Computed values

Sr₂Sc₂CuAgTe₆ in Amm2; GGA-PBEsol; ΔH_mix relative to SrScCuTe₃ (Cmcm) and SrScAgTe₃ (Cmcm) 0.424 meV atom⁻¹
Cs₂NaAlF₆ in Fm-3m; LDA; calculated width of the largest electronic gap close to EF 6.749 eV; calculated E_LUMO − E_HOMO 6.749 eV
HfZr₄Zn (110) in P4/mmm, 8.9 Å thick film; r²SCAN; average nearest-neighbor distance 2.942 Å; vertical distance between the film's topmost and bottommost nuclei 7.034 Å; closest atom–atom distance 2.846 Å
MnPtSe₄ in C2/m; r²SCAN+rVV10 (remark: not the ground state); maximum local spin moment 3.466 μ_B
LaAlTa₂O₈ in Cm, Va_{Al}⁰, 48 atoms per supercell; r²SCANh; calculated width of the largest electronic gap close to EF 2.667 eV; calculated E_LUMO − E_HOMO 2.127 eV; net spin magnetic moment per cell 1 μ_B; maximum local spin moment 0.795 μ_B
NiAl₂O₄ in I4₁/amd, Cr_{Al}, on 1 of 8 sublattice sites; GGA-PBEsol; density of states N(E) averaged over approximately EF ± 0.4 eV 0.535 states/eV per atom; spin polarization near the Fermi level -60.86 %
TaW₂ (001) in C2/m, 18.2 Å thick film; EAM (force field); surface formation energy 2.67 J/m²
SrRu2O6 in P-31m; PBE0; calculated width of the largest electronic gap close to EF 0.666 eV; calculated E_LUMO − E_HOMO 0.666 eV; vs experiment: band gap = 0.4 eV (single crystal, 10 K, Ru L3 RIXS)